trigonal Zr₂PtS₃Se₃ (P3m1) / rVV10 (remark: without LO-TO splitting) / highest Γ-point phonon frequency: 312 cm-1
orthorhombic W₅Ag (Cmmm), +2% biaxial strain in (001), no Poisson relaxation / GGA-PBEsol / wavenumber of the lowest-lying optical phonon at the Brillouin zone centre (negative if imaginary): -55.13 cm-1
orthorhombic BAl₄As₄Sb (Imm2) / GGA-PBEsol (remark: without LO-TO splitting) / highest Γ-point phonon frequency: 552 cm-1
InGaAl2P2Sb2 (P2) / HSE06 hybrid DFT / shortest bond length from In to its first coordination sphere: 2.580 angstrom / maximum distance from In to its first-shell neighbors: 2.740 angstrom
InSb (indium antimonide) / HSE06 hybrid DFT / average volume per atom: 35 Å^3/atom; vs expt.: volume = 34.12 Å³/atom (diffraction)
tetragonal Y₄Sc (I4/m) / PET-MAD-S 1.6 (machine-learned potential) / elastic constant C44: 24.75 GPa / polycrystalline Poisson's ratio ν (Hill average): 0.316 / longitudinal wave velocity of the polycrystalline aggregate: 3.698 km/s / vt (polycrystal): 1.919 km/s / Debye temperature (elastic): 202.4 K
tetragonal Sr₄OSe₃ (P4/mmm) / HSE06 hybrid DFT / calculated lowest direct bandgap: 2.661 eV
monoclinic PNO (Cc) / GGA-PBEsol / calculated band-gap energy: 5.0 eV
KY2F7 (Cmmm) / WC (remark: doubtful: it includes the strain energy of another functional's geometry) / E_form: -3.9 eV/atom
hexagonal NbIr₃ (P6₃/mmc) / r2SCAN meta-GGA / wavenumber of the lowest-lying optical phonon at the Brillouin zone centre (negative if imaginary): 114.1 cm-1
AgAu2Al (P63/mmc) / r2SCAN meta-GGA / E_form: -0.2 eV/atom
monoclinic SrGe₄O₉ (C2) / GGA-PBEsol / K0: 121 GPa
monoclinic Ba₄Tl₃InP₄ (Cm) / r²SCAN+D4 (remark: doubtful) / average electron effective mass: 1.00 m_0
monoclinic K₂SCl₆ (C2/m) / HISS (remark: doubtful) / average electron effective mass: 0.50 m_0
monoclinic N₂S₃O (Cc) / rVV10 (remark: without LO-TO splitting) / highest Γ-point phonon frequency: 1021 cm-1
orthorhombic Si₂CN₄ (Aea2), +1.2% uniaxial strain parallel to [100] / GGA-PBEsol / wavenumber of the lowest-lying optical phonon at the Brillouin zone centre (negative if imaginary): 96.52 cm-1
ZnTe (zinc telluride), +0.5% uniaxial strain parallel to [111] / HSE06 hybrid DFT / calculated lowest direct bandgap: 2.221 eV; vs expt.: unstrained ZnTe (cubic, F-43m): band gap = 2.26 eV (300 K)
InVO4 (I41/a) / r2SCAN meta-GGA / wavenumber of the lowest-lying optical phonon at the Brillouin zone centre (negative if imaginary): 131.2 cm-1
CuAu-ordered copper indium sulfide (P4̄m2), (110) in-plane biaxial strain of +1.5% / DFT-LDA / total energy per atom referenced to zero strain: 2.085 meV per atom / half-trace of the in-plane stress tensor (compression negative): 1.113 GPa
rhombohedral Ta₂W₄Mo (R3̄m), +1.6% uniaxial strain parallel to [0001] / EAM (force field) / average volume per atom: 16 Å^3/atom
hexagonal CoGeN₂ (P6₃/mmc) / HSE06 hybrid DFT / wavenumber of the lowest-lying optical phonon at the Brillouin zone centre (negative if imaginary): 77.15 cm-1
monoclinic Pb₂SnI₆ (C2/m) / rVV10 / E_form: -1.0 eV/atom
tetragonal Sc₂FeCuCo₄C₂ (I4/mmm), at 4 GPa / r2SCAN meta-GGA / (V − V0)/V0: -1.774 %
trigonal Fe₂AlSi₂ (P3̄m1) / r2SCAN meta-GGA / E_form: -0.1 eV/atom